First-principles data

Compound; Space group; Case; Theory; Result; experiment
rhombohedral AuO₂V; R3̄m; -; GGA-PBE; magnetization M 0.27 μB/atom; -
monoclinic C₈Si₇Sn; Pm; biaxially strained by +1.5% in the (001) plane; HSE06@PBE; calculated bandgap 2.57 eV; -
SiC3; P-4m2; +4.5% biaxial strain in the (001) plane; PET-MAD-S 1.6+D3(BJ) (machine-learned potential); cell volume per atom 8.5 A^3/atom; -
β-silicon nitride; P6₃/m; P = 4 GPa, starting from P63; GFN1-xTB (tight binding); cell volume per atom 11.1 A^3/atom; Si3N4 (P63/m) at ambient pressure: volume = 10.39 Å³/atom (200 K, diffraction)
orthorhombic CaO₄Ti₂; Cmcm; uniaxial strain ε = -1.6% along [010]; GFN1-xTB (tight binding); cell volume per atom 7.3 A^3/atom; unstrained CaO4Ti2 (Cmcm): volume = 10.87 Å³/atom (diffraction)
trigonal CMoNTi; P3m1; at the lattice parameters of ZrMoCN; rev-vdW-DF2; "N(E) within ~0.2 eV of EF 1.023 states/eV per atom; mean Fermi speed 2.215 10⁵ m/s"; -
orthorhombic Cd₂Hg₂SSeTe₂; Pmm2; biaxially strained by -1.5% in the (010) plane; PET-MAD-S 1.6 (machine-learned potential); cell volume per atom 30.8 A^3/atom; -
orthorhombic CoO₄V; Cmmm; biaxially strained by +1% in the (100) plane; MACE-MPA-0 (machine-learned potential); "E_strained − E_unstrained 1.891 meV per atom; mean in-plane stress (negative in compression) 2.929 GPa"; -